neodymium scandate (NdScO3) (Pnma)
functional: PBEsol
maximum spin magnetic moment on a single atom: 2.861 Bohr magnetons
observed: ordered moment 2.07 μB (for Nd, 0.5 K, powder neutron diffraction)

ZrTaPtGe2 (Cm)
functional: SevenNet-0 (machine-learned potential)
bulk modulus: 130 GPa

YAP (yttrium orthoaluminate), phosphorus incorporated on the oxygen sublattice (PO) (4-fold site), 4.17% P
functional: HISS
calculated largest energy gap near the Fermi level: 3.385 eV
calculated HOMO-LUMO gap: 2.492 eV
total magnetic moment per cell: 1 Bohr magnetons
maximum spin magnetic moment on a single atom: 0.404 Bohr magnetons

CaPtP (P213)
functional: r²SCAN
remark: doubtful: the average over energy may be far from the value at the Fermi level itself, and can even change the other way
electronic DOS in a window of about ±0.4 eV centered on the Fermi energy: 0.308 states/eV per atom

BaAuCu (P-6m2), neutral gold vacancy defect (VAu), 24-atom cell, from the pure elements
functional: HSE06
remark: doubtful: it includes the strain energy of another functional's geometry
defect formation enthalpy ΔHf: 1.53 eV

Pd2Ag2Zn (I4/mmm)
functional: r²SCAN
density: 10.62 g/cm³
mean nearest-neighbor separation: 2.688 Å
Ag–neighbour distance averaged over the 12 closest atoms: 2.884 Å

SrBiO3 (R3), nitrogen incorporated on the oxygen sublattice (NO) (site 1 of 2), 4.17% N
functional: r²SCAN
total magnetic moment per cell: 0.999 Bohr magnetons
maximum spin magnetic moment on a single atom: 0.315 Bohr magnetons

Y2ZnIn (P4/mmm)
functional: r²SCAN
volume: 24.5 Å³ per atom

Au12InSb3 (Fmm2)
functional: PBEsol
calculated band gap Eg: 0.00 eV

CsZnAs (C2/m), P substituting for As, 1 in 12
functional: PBEsol0
calculated largest energy gap near the Fermi level: 2.332 eV
calculated HOMO-LUMO gap: 2.332 eV

Ta5NbW6 (001) (Immm), 13.6 Å film
functional: r²SCAN
mean nearest-neighbor separation: 2.758 Å
film thickness (nucleus to nucleus): 11.33 Å
minimum atomic pair distance r_min: 2.739 Å

PtNi2Cu5 (I4/mmm), (100) surface, 3.6 Å film
functional: PBEsol
work function Φ: 5.08 eV

BeZnGe2As4 (I-4)
functional: PBEsol
minimum optical phonon frequency ω_min at the Γ point (imaginary modes negative): 80.82 1/cm

Cd2Hg2Se3Te (P1), neutral selenium vacancy defect (VSe) (site 3 of 3), 32-atom cell, from the pure elements
functional: r²SCAN
defect formation enthalpy ΔHf: 1.50 eV

InNiBi (110) (F-43m), 11.2 Å film
functional: LDA
work function Φ: 4.29 eV

Au2AgAl (P4/mmm), (110) surface, 6.6 Å film
functional: r2SCAN+D3(BJ)
remark: doubtful
electronic DOS in a window of about ±0.2 eV centered on the Fermi energy: 0.263 states/eV per atom